1. ZnInGe (F-43m, no. 216): LDA N(E) within ~0.2 eV of EF 0.502 states/eV per atom, mean magnitude of the group velocity on the Fermi surface 9.462 10⁵ m/s
2. Bh-ordered CoPt, P = 8 GPa: vdW-DF-C09 N(E) within ~0.2 eV of EF 0.965 states/eV per atom, mean magnitude of the group velocity on the Fermi surface 3.714 10⁵ m/s, electron spin polarization in an energy window around EF -63.39 %, maximum local spin moment 1.821 μB; vs lab value: CoPt (P4/mmm): ordered moment 1.7 μB (for Co, on a powder)
3. TiCrCSi (R3m, no. 160): WC N(E) within ~0.2 eV of EF 0.964 states/eV per atom, mean magnitude of the group velocity on the Fermi surface 2.333 10⁵ m/s
4. CrTiMoN3 (P3m1, no. 156), in the CrTiZrN3 lattice: LDA N(E) within ~0.2 eV of EF 0.515 states/eV per atom, electron spin polarization in an energy window around EF -7.83 %, maximum local spin moment 2.566 μB
5. hcp Cr (P63/mmc): PBEsol N(E) within ~0.2 eV of EF 1.532 states/eV per atom, mean magnitude of the group velocity on the Fermi surface 3.247 10⁵ m/s
6. Y3Si2I (P-3m1, no. 164): PBEsol N(E) within ~0.2 eV of EF 0.327 states/eV per atom
7. Si5C3Ge2 (I-4m2): PBEsol N(E) within ~0.2 eV of EF 0.235 states/eV per atom
8. hcp Cu (P63/mmc), +3% uniaxial strain along [11-20]: LDA N(E) within ~0.2 eV of EF 0.315 states/eV per atom, mean magnitude of the group velocity on the Fermi surface 9.815 10⁵ m/s, E_strain 4.445 meV/atom, uniaxial stress (+ tensile, − compressive) 4.068 GPa